First-principles data

Task: estimate the Boltzmann equation in PET-OMat, on a structure that the potential relaxed and DFT didn't result for the samarium bismuth aluminum oxide SmBiAl$_{2}$O$_{6}$ (Pmn2$_{1}$) (temperature: 300).
Answer: share of the lattice thermal conductivity that is tunnelling between modes at 300 K by the Boltzmann equation in a learned potential 27.87 %, share of the heat-carrying phonons' scattering that is by four-phonon collisions at 300 K by the Boltzmann equation in a learned potential 11.5 %, free path beyond which half of the heat is carried at 300 K by the Boltzmann equation in a learned potential 3.9 nm, lattice thermal conductivity along a at 300 K by the Boltzmann equation in a learned potential 3.51 W/(m K), lattice thermal conductivity along b at 300 K by the Boltzmann equation in a learned potential 2.47 W/(m K) and lattice thermal conductivity along c at 300 K by the Boltzmann equation in a learned potential 3.14 W/(m K)

Task: estimate the Boltzmann equation in PET-MAD, on a structure that the potential relaxed and DFT didn't result for the radium platinum oxide RaPtO$_{3}$ (Pnma) (temperature: 300).
Answer: share of the lattice thermal conductivity that is tunnelling between modes at 300 K by the Boltzmann equation in a learned potential 2.28 %, share of the heat-carrying phonons' scattering that is by four-phonon collisions at 300 K by the Boltzmann equation in a learned potential 8.6 %, free path beyond which half of the heat is carried at 300 K by the Boltzmann equation in a learned potential 24.8 nm, lattice thermal conductivity along a at 300 K by the Boltzmann equation in a learned potential 20.92 W/(m K), lattice thermal conductivity along b at 300 K by the Boltzmann equation in a learned potential 2.60 W/(m K) and lattice thermal conductivity along c at 300 K by the Boltzmann equation in a learned potential 2.67 W/(m K)

Q: What does Boltzmann equation in PET-MAD, on a structure that the potential relaxed and DFT didn't give for Ca$_{2}$Sb$_{2}$O$_{5}$ (Pnma) (temperature: 300)?
A: The share of the lattice thermal conductivity that is tunnelling between modes at 300 K by the Boltzmann equation in a learned potential is 12.02 %, the share of the heat-carrying phonons' scattering that is by four-phonon collisions at 300 K by the Boltzmann equation in a learned potential is 4.5 %, the free path beyond which half of the heat is carried at 300 K by the Boltzmann equation in a learned potential is 22.3 nm, the lattice thermal conductivity along a at 300 K by the Boltzmann equation in a learned potential is 1.43 W/(m K), the lattice thermal conductivity along b at 300 K by the Boltzmann equation in a learned potential is 3.32 W/(m K) and the lattice thermal conductivity along c at 300 K by the Boltzmann equation in a learned potential is 4.38 W/(m K).

Q: What does Boltzmann equation in PET-MAD, on a structure that the potential relaxed and DFT didn't give for Zn4B6O13 (I-43m) (temperature: 300, grain: 20)?
A: The share of the lattice thermal conductivity that is tunnelling between modes at 300 K by the Boltzmann equation in a learned potential is 2.10 %, the share of the heat-carrying phonons' scattering that is by four-phonon collisions at 300 K by the Boltzmann equation in a learned potential is 5.0 %, the free path beyond which half of the heat is carried at 300 K by the Boltzmann equation in a learned potential is 160.5 nm, the lattice thermal conductivity along a at 300 K by the Boltzmann equation in a learned potential is 27.36 W/(m K), the lattice thermal conductivity along b at 300 K by the Boltzmann equation in a learned potential is 27.36 W/(m K) and the lattice thermal conductivity along c at 300 K by the Boltzmann equation in a learned potential is 27.36 W/(m K).
As measured, Zn4B6O13 (I-43m) has a thermal conductivity of 30 W/(m K) (298 K).

Task: estimate the Boltzmann equation in PET-MAD, on a structure that the potential relaxed and DFT didn't result for BePd2S3 (P-4m2) (temperature: 300).
Answer: share of the lattice thermal conductivity that is tunnelling between modes at 300 K by the Boltzmann equation in a learned potential 0.44 %, share of the heat-carrying phonons' scattering that is by four-phonon collisions at 300 K by the Boltzmann equation in a learned potential 6.2 %, free path beyond which half of the heat is carried at 300 K by the Boltzmann equation in a learned potential 98.7 nm, lattice thermal conductivity along a at 300 K by the Boltzmann equation in a learned potential 37.17 W/(m K), lattice thermal conductivity along b at 300 K by the Boltzmann equation in a learned potential 37.17 W/(m K) and lattice thermal conductivity along c at 300 K by the Boltzmann equation in a learned potential 8.74 W/(m K)

Task: estimate the Boltzmann equation in PET-OMat, on a structure that the potential relaxed and DFT didn't result for Sm7Ir3O18 (P21/c) (temperature: 300).
Answer: share of the lattice thermal conductivity that is tunnelling between modes at 300 K by the Boltzmann equation in a learned potential 28.66 %, share of the heat-carrying phonons' scattering that is by four-phonon collisions at 300 K by the Boltzmann equation in a learned potential 5.2 %, free path beyond which half of the heat is carried at 300 K by the Boltzmann equation in a learned potential 20.9 nm, lattice thermal conductivity along a at 300 K by the Boltzmann equation in a learned potential 1.70 W/(m K), lattice thermal conductivity along b at 300 K by the Boltzmann equation in a learned potential 1.60 W/(m K) and lattice thermal conductivity along c at 300 K by the Boltzmann equation in a learned potential 1.18 W/(m K)

Q: What does Boltzmann equation in PET-MAD, on a structure that the potential relaxed and DFT didn't give for the copper palladium oxide CuPdO$_{2}$ (Pmmm) (temperature: 300)?
A: The share of the lattice thermal conductivity that is tunnelling between modes at 300 K by the Boltzmann equation in a learned potential is 0.30 %, the share of the heat-carrying phonons' scattering that is by four-phonon collisions at 300 K by the Boltzmann equation in a learned potential is 8.0 %, the free path beyond which half of the heat is carried at 300 K by the Boltzmann equation in a learned potential is 73.0 nm, the lattice thermal conductivity along a at 300 K by the Boltzmann equation in a learned potential is 32.57 W/(m K), the lattice thermal conductivity along b at 300 K by the Boltzmann equation in a learned potential is 59.02 W/(m K) and the lattice thermal conductivity along c at 300 K by the Boltzmann equation in a learned potential is 35.10 W/(m K).

Task: estimate the Boltzmann equation in PET-MAD, on a structure that the potential relaxed and DFT didn't result for MgZn3S4 (P-43m) (temperature: 300).
Answer: share of the lattice thermal conductivity that is tunnelling between modes at 300 K by the Boltzmann equation in a learned potential 1.62 %, share of the heat-carrying phonons' scattering that is by four-phonon collisions at 300 K by the Boltzmann equation in a learned potential 12.6 %, free path beyond which half of the heat is carried at 300 K by the Boltzmann equation in a learned potential 299.5 nm, lattice thermal conductivity along a at 300 K by the Boltzmann equation in a learned potential 21.40 W/(m K), lattice thermal conductivity along b at 300 K by the Boltzmann equation in a learned potential 21.40 W/(m K) and lattice thermal conductivity along c at 300 K by the Boltzmann equation in a learned potential 21.40 W/(m K)

Q: What does Boltzmann equation in PET-MAD, on a structure that the potential relaxed and DFT didn't give for the zinc beryllium sulfide ZnBeS$_{2}$ (R3m) (temperature: 300)?
A: The share of the lattice thermal conductivity that is tunnelling between modes at 300 K by the Boltzmann equation in a learned potential is 1.00 %, the share of the heat-carrying phonons' scattering that is by four-phonon collisions at 300 K by the Boltzmann equation in a learned potential is 7.0 %, the free path beyond which half of the heat is carried at 300 K by the Boltzmann equation in a learned potential is 148.5 nm, the lattice thermal conductivity along a at 300 K by the Boltzmann equation in a learned potential is 30.66 W/(m K), the lattice thermal conductivity along b at 300 K by the Boltzmann equation in a learned potential is 30.66 W/(m K) and the lattice thermal conductivity along c at 300 K by the Boltzmann equation in a learned potential is 25.47 W/(m K).

Q: What does Boltzmann equation in PET-OMat, on a structure that the potential relaxed and DFT didn't give for Mg4VO5 (R-3m) (temperature: 300)?
A: The share of the lattice thermal conductivity that is tunnelling between modes at 300 K by the Boltzmann equation in a learned potential is 3.34 %, the share of the heat-carrying phonons' scattering that is by four-phonon collisions at 300 K by the Boltzmann equation in a learned potential is 10.7 %, the free path beyond which half of the heat is carried at 300 K by the Boltzmann equation in a learned potential is 16.7 nm, the lattice thermal conductivity along a at 300 K by the Boltzmann equation in a learned potential is 22.74 W/(m K), the lattice thermal conductivity along b at 300 K by the Boltzmann equation in a learned potential is 22.74 W/(m K) and the lattice thermal conductivity along c at 300 K by the Boltzmann equation in a learned potential is 15.58 W/(m K).

Task: estimate the Boltzmann equation in PET-MAD, on a structure that the potential relaxed and DFT didn't result for Li$_{3}$Bi$_{3}$Te$_{2}$O$_{12}$ (Ia$\bar{3}$d) (temperature: 300).
Answer: share of the lattice thermal conductivity that is tunnelling between modes at 300 K by the Boltzmann equation in a learned potential 52.55 %, share of the heat-carrying phonons' scattering that is by four-phonon collisions at 300 K by the Boltzmann equation in a learned potential 9.8 %, free path beyond which half of the heat is carried at 300 K by the Boltzmann equation in a learned potential 12.5 nm, lattice thermal conductivity along a at 300 K by the Boltzmann equation in a learned potential 1.33 W/(m K), lattice thermal conductivity along b at 300 K by the Boltzmann equation in a learned potential 1.33 W/(m K) and lattice thermal conductivity along c at 300 K by the Boltzmann equation in a learned potential 1.33 W/(m K)

Q: What does Boltzmann equation in PET-MAD, on a structure that the potential relaxed and DFT didn't give for the lithium nickel oxide Li$_{2}$NiO$_{3}$ (C2/m) (temperature: 300)?
A: The share of the lattice thermal conductivity that is tunnelling between modes at 300 K by the Boltzmann equation in a learned potential is 4.00 %, the share of the heat-carrying phonons' scattering that is by four-phonon collisions at 300 K by the Boltzmann equation in a learned potential is 11.0 %, the free path beyond which half of the heat is carried at 300 K by the Boltzmann equation in a learned potential is 26.4 nm, the lattice thermal conductivity along a at 300 K by the Boltzmann equation in a learned potential is 15.27 W/(m K), the lattice thermal conductivity along b at 300 K by the Boltzmann equation in a learned potential is 13.55 W/(m K) and the lattice thermal conductivity along c at 300 K by the Boltzmann equation in a learned potential is 8.20 W/(m K).

Task: estimate the Boltzmann equation in PET-MAD, on a structure that the potential relaxed and DFT didn't result for the potassium sodium lithium phosphide KNaLiP$_{9}$ (P1) (temperature: 300).
Answer: share of the lattice thermal conductivity that is tunnelling between modes at 300 K by the Boltzmann equation in a learned potential 61.15 %, share of the heat-carrying phonons' scattering that is by four-phonon collisions at 300 K by the Boltzmann equation in a learned potential 18.0 %, free path beyond which half of the heat is carried at 300 K by the Boltzmann equation in a learned potential 4.0 nm, lattice thermal conductivity along a at 300 K by the Boltzmann equation in a learned potential 0.31 W/(m K), lattice thermal conductivity along b at 300 K by the Boltzmann equation in a learned potential 0.27 W/(m K) and lattice thermal conductivity along c at 300 K by the Boltzmann equation in a learned potential 0.31 W/(m K)

Task: estimate the Boltzmann equation in PET-MAD, on a structure that the potential relaxed and DFT didn't result for ScTa3S6 (R32) (temperature: 300).
Answer: share of the lattice thermal conductivity that is tunnelling between modes at 300 K by the Boltzmann equation in a learned potential 0.52 %, share of the heat-carrying phonons' scattering that is by four-phonon collisions at 300 K by the Boltzmann equation in a learned potential 9.4 %, free path beyond which half of the heat is carried at 300 K by the Boltzmann equation in a learned potential 113.3 nm, lattice thermal conductivity along a at 300 K by the Boltzmann equation in a learned potential 24.72 W/(m K), lattice thermal conductivity along b at 300 K by the Boltzmann equation in a learned potential 24.72 W/(m K) and lattice thermal conductivity along c at 300 K by the Boltzmann equation in a learned potential 8.92 W/(m K)

Q: What does Boltzmann equation in PET-MAD, on a structure that the potential relaxed and DFT didn't give for γ-lithium metaborate (temperature: 300)?
A: The share of the lattice thermal conductivity that is tunnelling between modes at 300 K by the Boltzmann equation in a learned potential is 2.00 %, the share of the heat-carrying phonons' scattering that is by four-phonon collisions at 300 K by the Boltzmann equation in a learned potential is 3.0 %, the free path beyond which half of the heat is carried at 300 K by the Boltzmann equation in a learned potential is 62.1 nm, the lattice thermal conductivity along a at 300 K by the Boltzmann equation in a learned potential is 32.84 W/(m K), the lattice thermal conductivity along b at 300 K by the Boltzmann equation in a learned potential is 32.84 W/(m K) and the lattice thermal conductivity along c at 300 K by the Boltzmann equation in a learned potential is 30.92 W/(m K).

Q: What does Boltzmann equation in PET-MAD, on a structure that the potential relaxed and DFT didn't give for the magnesium tungsten oxide Mg$_{3}$WO$_{6}$ (R3) (temperature: 300)?
A: The share of the lattice thermal conductivity that is tunnelling between modes at 300 K by the Boltzmann equation in a learned potential is 5.84 %, the share of the heat-carrying phonons' scattering that is by four-phonon collisions at 300 K by the Boltzmann equation in a learned potential is 3.3 %, the free path beyond which half of the heat is carried at 300 K by the Boltzmann equation in a learned potential is 30.8 nm, the lattice thermal conductivity along a at 300 K by the Boltzmann equation in a learned potential is 6.53 W/(m K), the lattice thermal conductivity along b at 300 K by the Boltzmann equation in a learned potential is 6.53 W/(m K) and the lattice thermal conductivity along c at 300 K by the Boltzmann equation in a learned potential is 6.72 W/(m K).

Task: estimate the Boltzmann equation in PET-MAD, on a structure that the potential relaxed and DFT didn't result for Sc$_{2}$PdPtBiSb (I2$_{1}$2$_{1}$2$_{1}$) (temperature: 300, grain: 50).
Answer: share of the lattice thermal conductivity that is tunnelling between modes at 300 K by the Boltzmann equation in a learned potential 0.84 %, share of the heat-carrying phonons' scattering that is by four-phonon collisions at 300 K by the Boltzmann equation in a learned potential 5.2 %, free path beyond which half of the heat is carried at 300 K by the Boltzmann equation in a learned potential 140.7 nm, lattice thermal conductivity along a at 300 K by the Boltzmann equation in a learned potential 8.93 W/(m K), lattice thermal conductivity along b at 300 K by the Boltzmann equation in a learned potential 8.47 W/(m K) and lattice thermal conductivity along c at 300 K by the Boltzmann equation in a learned potential 7.60 W/(m K)

Q: What does Boltzmann equation in PET-MAD, on a structure that the potential relaxed and DFT didn't give for the lead tin tantalum oxide Pb$_{4}$Sn$_{2}$Ta$_{2}$O$_{13}$ (Cm) (temperature: 300)?
A: The share of the lattice thermal conductivity that is tunnelling between modes at 300 K by the Boltzmann equation in a learned potential is 42.00 %, the share of the heat-carrying phonons' scattering that is by four-phonon collisions at 300 K by the Boltzmann equation in a learned potential is 12.0 %, the free path beyond which half of the heat is carried at 300 K by the Boltzmann equation in a learned potential is 1.7 nm, the lattice thermal conductivity along a at 300 K by the Boltzmann equation in a learned potential is 1.24 W/(m K), the lattice thermal conductivity along b at 300 K by the Boltzmann equation in a learned potential is 1.59 W/(m K) and the lattice thermal conductivity along c at 300 K by the Boltzmann equation in a learned potential is 1.23 W/(m K).

Q: What does Boltzmann equation in PET-MAD, on a structure that the potential relaxed and DFT didn't give for Cu3TaTe4 (P-43m) (temperature: 300)?
A: The share of the lattice thermal conductivity that is tunnelling between modes at 300 K by the Boltzmann equation in a learned potential is 1.02 %, the share of the heat-carrying phonons' scattering that is by four-phonon collisions at 300 K by the Boltzmann equation in a learned potential is 16.9 %, the free path beyond which half of the heat is carried at 300 K by the Boltzmann equation in a learned potential is 116.0 nm, the lattice thermal conductivity along a at 300 K by the Boltzmann equation in a learned potential is 5.79 W/(m K), the lattice thermal conductivity along b at 300 K by the Boltzmann equation in a learned potential is 5.79 W/(m K) and the lattice thermal conductivity along c at 300 K by the Boltzmann equation in a learned potential is 5.79 W/(m K).

Q: What does Boltzmann equation in PET-MAD, on a structure that the potential relaxed and DFT didn't give for NaGa$_{2}$ON (R3m) (temperature: 300)?
A: The share of the lattice thermal conductivity that is tunnelling between modes at 300 K by the Boltzmann equation in a learned potential is 2.17 %, the share of the heat-carrying phonons' scattering that is by four-phonon collisions at 300 K by the Boltzmann equation in a learned potential is 10.1 %, the free path beyond which half of the heat is carried at 300 K by the Boltzmann equation in a learned potential is 14.1 nm, the lattice thermal conductivity along a at 300 K by the Boltzmann equation in a learned potential is 9.13 W/(m K), the lattice thermal conductivity along b at 300 K by the Boltzmann equation in a learned potential is 9.13 W/(m K) and the lattice thermal conductivity along c at 300 K by the Boltzmann equation in a learned potential is 3.16 W/(m K).

Task: estimate the Boltzmann equation in PET-MAD, on a structure that the potential relaxed and DFT didn't result for Li$_{2}$BeGeSe$_{4}$ (I$\bar{4}$) (temperature: 300).
Answer: share of the lattice thermal conductivity that is tunnelling between modes at 300 K by the Boltzmann equation in a learned potential 0.67 %, share of the heat-carrying phonons' scattering that is by four-phonon collisions at 300 K by the Boltzmann equation in a learned potential 10.0 %, free path beyond which half of the heat is carried at 300 K by the Boltzmann equation in a learned potential 123.3 nm, lattice thermal conductivity along a at 300 K by the Boltzmann equation in a learned potential 9.03 W/(m K), lattice thermal conductivity along b at 300 K by the Boltzmann equation in a learned potential 9.03 W/(m K) and lattice thermal conductivity along c at 300 K by the Boltzmann equation in a learned potential 10.71 W/(m K)

Q: What does Boltzmann equation in PET-MAD, on a structure that the potential relaxed and DFT didn't give for the tin germanide Sn$_{2}$Ge (Cmcm) (temperature: 300)?
A: The share of the lattice thermal conductivity that is tunnelling between modes at 300 K by the Boltzmann equation in a learned potential is 1.19 %, the share of the heat-carrying phonons' scattering that is by four-phonon collisions at 300 K by the Boltzmann equation in a learned potential is 14.5 %, the free path beyond which half of the heat is carried at 300 K by the Boltzmann equation in a learned potential is 177.4 nm, the lattice thermal conductivity along a at 300 K by the Boltzmann equation in a learned potential is 8.21 W/(m K), the lattice thermal conductivity along b at 300 K by the Boltzmann equation in a learned potential is 8.14 W/(m K) and the lattice thermal conductivity along c at 300 K by the Boltzmann equation in a learned potential is 5.17 W/(m K).

Task: estimate the Boltzmann equation in PET-MAD, on a structure that the potential relaxed and DFT didn't result for yttrium oxide (Ia$\bar{3}$) (temperature: 300).
Answer: share of the lattice thermal conductivity that is tunnelling between modes at 300 K by the Boltzmann equation in a learned potential 7.38 %, share of the heat-carrying phonons' scattering that is by four-phonon collisions at 300 K by the Boltzmann equation in a learned potential 2.4 %, free path beyond which half of the heat is carried at 300 K by the Boltzmann equation in a learned potential 119.0 nm, lattice thermal conductivity along a at 300 K by the Boltzmann equation in a learned potential 12.29 W/(m K), lattice thermal conductivity along b at 300 K by the Boltzmann equation in a learned potential 12.29 W/(m K) and lattice thermal conductivity along c at 300 K by the Boltzmann equation in a learned potential 12.29 W/(m K)
Experiment gives Y2O3 (Ia-3) a thermal conductivity of 13.5 W/(m K) (approximate value) and a thermal conductivity of 13.6 W/(m K) (single crystal).

Q: What does Boltzmann equation in PET-MAD, on a structure that the potential relaxed and DFT didn't give for the lithium gallium tin phosphide LiGa$_{3}$SnP$_{4}$ (P3m1) (temperature: 300)?
A: The share of the lattice thermal conductivity that is tunnelling between modes at 300 K by the Boltzmann equation in a learned potential is 3.47 %, the share of the heat-carrying phonons' scattering that is by four-phonon collisions at 300 K by the Boltzmann equation in a learned potential is 21.0 %, the free path beyond which half of the heat is carried at 300 K by the Boltzmann equation in a learned potential is 24.3 nm, the lattice thermal conductivity along a at 300 K by the Boltzmann equation in a learned potential is 5.81 W/(m K), the lattice thermal conductivity along b at 300 K by the Boltzmann equation in a learned potential is 5.81 W/(m K) and the lattice thermal conductivity along c at 300 K by the Boltzmann equation in a learned potential is 0.80 W/(m K).

Q: What does Boltzmann equation in PET-MAD, on a structure that the potential relaxed and DFT didn't give for chalcopyrite CuBS$_{2}$ (temperature: 300)?
A: The share of the lattice thermal conductivity that is tunnelling between modes at 300 K by the Boltzmann equation in a learned potential is 2.44 %, the share of the heat-carrying phonons' scattering that is by four-phonon collisions at 300 K by the Boltzmann equation in a learned potential is 10.8 %, the free path beyond which half of the heat is carried at 300 K by the Boltzmann equation in a learned potential is 164.4 nm, the lattice thermal conductivity along a at 300 K by the Boltzmann equation in a learned potential is 9.79 W/(m K), the lattice thermal conductivity along b at 300 K by the Boltzmann equation in a learned potential is 9.79 W/(m K) and the lattice thermal conductivity along c at 300 K by the Boltzmann equation in a learned potential is 11.58 W/(m K).

Task: estimate the Boltzmann equation in PET-OMat, on a structure that the potential relaxed and DFT didn't result for the lithium nickel titanium oxide Li$_{2}$NiTiO$_{4}$ (P2/c) (temperature: 300).
Answer: share of the lattice thermal conductivity that is tunnelling between modes at 300 K by the Boltzmann equation in a learned potential 19.77 %, share of the heat-carrying phonons' scattering that is by four-phonon collisions at 300 K by the Boltzmann equation in a learned potential 23.2 %, free path beyond which half of the heat is carried at 300 K by the Boltzmann equation in a learned potential 18.9 nm, lattice thermal conductivity along a at 300 K by the Boltzmann equation in a learned potential 4.69 W/(m K), lattice thermal conductivity along b at 300 K by the Boltzmann equation in a learned potential 3.42 W/(m K) and lattice thermal conductivity along c at 300 K by the Boltzmann equation in a learned potential 4.83 W/(m K)

Task: estimate the Boltzmann equation in PET-MAD, on a structure that the potential relaxed and DFT didn't result for NaAuO2 (C2/m) (temperature: 300).
Answer: share of the lattice thermal conductivity that is tunnelling between modes at 300 K by the Boltzmann equation in a learned potential 1.17 %, share of the heat-carrying phonons' scattering that is by four-phonon collisions at 300 K by the Boltzmann equation in a learned potential 10.9 %, free path beyond which half of the heat is carried at 300 K by the Boltzmann equation in a learned potential 34.8 nm, lattice thermal conductivity along a at 300 K by the Boltzmann equation in a learned potential 3.25 W/(m K), lattice thermal conductivity along b at 300 K by the Boltzmann equation in a learned potential 37.98 W/(m K) and lattice thermal conductivity along c at 300 K by the Boltzmann equation in a learned potential 5.18 W/(m K)

Task: estimate the Boltzmann equation in PET-MAD, on a structure that the potential relaxed and DFT didn't result for RhIrS3 (R-3) (temperature: 300).
Answer: share of the lattice thermal conductivity that is tunnelling between modes at 300 K by the Boltzmann equation in a learned potential 1.93 %, share of the heat-carrying phonons' scattering that is by four-phonon collisions at 300 K by the Boltzmann equation in a learned potential 1.7 %, free path beyond which half of the heat is carried at 300 K by the Boltzmann equation in a learned potential 180.7 nm, lattice thermal conductivity along a at 300 K by the Boltzmann equation in a learned potential 15.54 W/(m K), lattice thermal conductivity along b at 300 K by the Boltzmann equation in a learned potential 15.54 W/(m K) and lattice thermal conductivity along c at 300 K by the Boltzmann equation in a learned potential 15.94 W/(m K)

Q: What does Boltzmann equation in PET-OMat, on a structure that the potential relaxed and DFT didn't give for MgCo$_{2}$As$_{2}$O$_{8}$ (C2/m) (temperature: 300)?
A: The share of the lattice thermal conductivity that is tunnelling between modes at 300 K by the Boltzmann equation in a learned potential is 5.00 %, the share of the heat-carrying phonons' scattering that is by four-phonon collisions at 300 K by the Boltzmann equation in a learned potential is 3.0 %, the free path beyond which half of the heat is carried at 300 K by the Boltzmann equation in a learned potential is 35.4 nm, the lattice thermal conductivity along a at 300 K by the Boltzmann equation in a learned potential is 7.48 W/(m K), the lattice thermal conductivity along b at 300 K by the Boltzmann equation in a learned potential is 7.47 W/(m K) and the lattice thermal conductivity along c at 300 K by the Boltzmann equation in a learned potential is 8.19 W/(m K).

Q: What does Boltzmann equation in PET-OMat, on a structure that the potential relaxed and DFT didn't give for Y3Cu3O8 (P63) (temperature: 300)?
A: The share of the lattice thermal conductivity that is tunnelling between modes at 300 K by the Boltzmann equation in a learned potential is 13.76 %, the share of the heat-carrying phonons' scattering that is by four-phonon collisions at 300 K by the Boltzmann equation in a learned potential is 14.0 %, the free path beyond which half of the heat is carried at 300 K by the Boltzmann equation in a learned potential is 36.4 nm, the lattice thermal conductivity along a at 300 K by the Boltzmann equation in a learned potential is 3.06 W/(m K), the lattice thermal conductivity along b at 300 K by the Boltzmann equation in a learned potential is 3.06 W/(m K) and the lattice thermal conductivity along c at 300 K by the Boltzmann equation in a learned potential is 3.85 W/(m K).

Q: What does Boltzmann equation in PET-MAD, on a structure that the potential relaxed and DFT didn't give for RaPo (P6$_{3}$/mmc) (temperature: 300)?
A: The share of the lattice thermal conductivity that is tunnelling between modes at 300 K by the Boltzmann equation in a learned potential is 9.13 %, the share of the heat-carrying phonons' scattering that is by four-phonon collisions at 300 K by the Boltzmann equation in a learned potential is 17.3 %, the free path beyond which half of the heat is carried at 300 K by the Boltzmann equation in a learned potential is 9.8 nm, the lattice thermal conductivity along a at 300 K by the Boltzmann equation in a learned potential is 1.08 W/(m K), the lattice thermal conductivity along b at 300 K by the Boltzmann equation in a learned potential is 1.08 W/(m K) and the lattice thermal conductivity along c at 300 K by the Boltzmann equation in a learned potential is 0.88 W/(m K).

Task: estimate the Boltzmann equation in PET-MAD, on a structure that the potential relaxed and DFT didn't result for sodium orthovanadate (Pmn2$_{1}$) (temperature: 300).
Answer: share of the lattice thermal conductivity that is tunnelling between modes at 300 K by the Boltzmann equation in a learned potential 14.02 %, share of the heat-carrying phonons' scattering that is by four-phonon collisions at 300 K by the Boltzmann equation in a learned potential 18.9 %, free path beyond which half of the heat is carried at 300 K by the Boltzmann equation in a learned potential 15.9 nm, lattice thermal conductivity along a at 300 K by the Boltzmann equation in a learned potential 3.46 W/(m K), lattice thermal conductivity along b at 300 K by the Boltzmann equation in a learned potential 2.61 W/(m K) and lattice thermal conductivity along c at 300 K by the Boltzmann equation in a learned potential 3.77 W/(m K)